Simulation summary

When a neutral Li interstitial in Zr2TiGeO8 [Imm2] (36-atom cell) is calculated with HSE06 hybrid DFT, the calculated widest gap near the Fermi level is 3.741 eV and the calculated gap between filled and empty levels is 0.000 eV.
When a Ge-on-As substitution (site 3 of 3) in Al6As5Sb [P-4m2] (substituted fraction x = 1/20) is calculated with r2SCAN meta-GGA, the calculated widest gap near the Fermi level is 1.377 eV and the calculated gap between filled and empty levels is 0.000 eV.
We ran DD-r²SCANH on sillimanite (Al2SiO5) [Pnma] and found that its calculated widest gap near the Fermi level is 9.379 eV and its calculated gap between filled and empty levels is 9.379 eV. Experimentally, it has a band gap of 9.1 eV (single crystal, XPS valence edge plus core-level electron energy loss onset).
We ran HSE06 hybrid DFT on a S-on-Br substitution in a sheet of BrRhTe (substituted fraction x = 1/12) and found that its calculated widest gap near the Fermi level is 1.054 eV, its calculated gap between filled and empty levels is 1.054 eV, its net spin moment of the cell is 1 μB and its largest spin moment on one atom is 0.363 μB.
We ran DFT (PBEsol) on an In-on-Sn substitution in Na10Sn12Sr [I-43m] (substituted fraction x = 1/24) and found that its calculated widest gap near the Fermi level is 0.532 eV and its calculated gap between filled and empty levels is 0.000 eV.
We ran DD-RSH-CAM on a Sn-on-P substitution in Al2As3In2P [P-4m2] (substituted fraction x = 1/4) (remark: doubtful: the k-mesh, or the interpolation on it, may be too coarse) and found that its calculated widest gap near the Fermi level is 0.528 eV, its net spin moment of the cell is 1 μB and its largest spin moment on one atom is 0.213 μB.
When a neutral vacant Cl site in Cl6InSb [P312] (supercell of 24 atoms) is calculated with rVV10, the calculated widest gap near the Fermi level is 1.081 eV and the calculated gap between filled and empty levels is 0.332 eV.
When P substituting for S in Cs2CdS2 [Ibam] (1 in 12) is calculated with DFT (PBEsol) (remark: doubtful), the calculated widest gap near the Fermi level is 1.563 eV.
When an As-on-Se substitution (site 3 of 3) in Mg4S5Se3Zn4 [P3m1] (substituted fraction x = 1/9) is calculated with DFT (PBEsol) (remark: doubtful: the moment doesn't fit the electron count, so bands are partly filled on this k-mesh), the calculated widest gap near the Fermi level is 1.171 eV and the calculated gap between filled and empty levels is 0.000 eV.
When a Bi-on-Sb substitution in Ca4SSb2 [I-42d] (substituted fraction x = 1/8) is calculated with HSE06 hybrid DFT, the calculated widest gap near the Fermi level is 1.596 eV and the calculated gap between filled and empty levels is 1.596 eV.
When As substituting for S (next to 1 Hf) in Ba2HfOS3 [Immm] (1 in 15) is calculated with HSE06 hybrid DFT, the calculated widest gap near the Fermi level is 1.432 eV, the calculated gap between filled and empty levels is 1.432 eV, the net spin moment of the cell is 1 μB and the largest spin moment on one atom is 0.520 μB.
When a Ni-on-Mn substitution in namansilite (MnNaO6Si2) (substituted fraction x = 1/4) is calculated with HSE06 hybrid DFT, the calculated widest gap near the Fermi level is 2.519 eV, the calculated gap between filled and empty levels is 2.519 eV, the net spin moment of the cell is 13 μB and the largest spin moment on one atom is 3.470 μB.